First-principles data

## RbYS2 [R-3m, #166]
MACE-MPA-0 (machine-learned potential) results
volume per atom: 28 Å3/atom
measured: volume = 26.95 Å³/atom (302 K, diffraction)

## ZrZn [Pm-3m]
PBEsol results
volume per atom: 18 Å3/atom
measured: volume = 18.56 Å³/atom (diffraction)

## rock-salt zirconium monocarbide [Fm-3m, #225]
RPBE results
volume per atom: 13 Å3/atom
measured: volume = 12.98 Å³/atom (298 K, diffraction)

## Cd4TeS3 [P-43m]
LDA results
volume per atom: 26 Å3/atom

## TiSe2 [I41/amd]
GFN1-xTB (tight binding) results
remark: doubtful: it relaxed to a cell whose proportions differ from the given one's by over 8%
volume per atom: 23 Å3/atom
measured: TiSe2 (P-3m1): volume = 21.60 Å³/atom (diffraction)

## lanthanum oxyselenide [P-3m1, #164], +2.25% uniaxial strain along [0001]
PBEsol results
volume per atom: 20 Å3/atom
measured: unstrained La2O2Se (P-3m1): volume = 20.44 Å³/atom (diffraction)

## rock-salt strontium sulphide, +1.5% biaxial strain in the (001) plane
SevenNet-0 (machine-learned potential) results
volume per atom: 29 Å3/atom
measured: unstrained SrS (Fm-3m): volume = 27.27 Å³/atom (diffraction)

## alpha-wolfram
PW91 results
volume per atom: 16 Å3/atom
measured: volume = 15.85 Å³/atom (diffraction)